First-principles data

[MN15-L] ordered Mo1.5W0.5N (No. 25), -1% [001] uniaxial strain: theoretical band-gap energy = 0.00 eV
[HSE06] MoZnN2 (No. 186): ΔEf = -0.31 eV per atom
[PBEsol] Hg2Mg2Se3Te (No. 160), (11-20) in-plane biaxial strain of -2%: mean atomic volume = 28.5 Å^3/atom
[vdW-DF3-opt1] Ga2AgLiTe4 (No. 82), +1.2% [110] uniaxial strain: strain-induced change in total energy = 0.461 meV per atom, applied uniaxial stress (σ > 0 for tension) = 0.457 GPa
[r2SCAN] Ga3AuCa2 (No. 8), -0.8% [001] uniaxial strain: wavenumber of the lowest-lying optical phonon at the Brillouin zone centre (negative if imaginary) = 66.62 cm-1
[PET-OMat-S (machine-learned potential)] In2Ag2Se3S (No. 5): compression modulus = 45 GPa
[AM05] La4Ba3S9 (No. 146) (remark: doubtful: it includes the strain energy of another functional's geometry): ΔEf = -2.18 eV per atom
[GAM] gamma-Sr2GeSe4, (001) in-plane biaxial strain of -2.25%: theoretical Eg^dir = 1.839 eV; vs lab value: unstrained Sr2GeSe4 (Ama2): band gap = 2.0 eV (optical)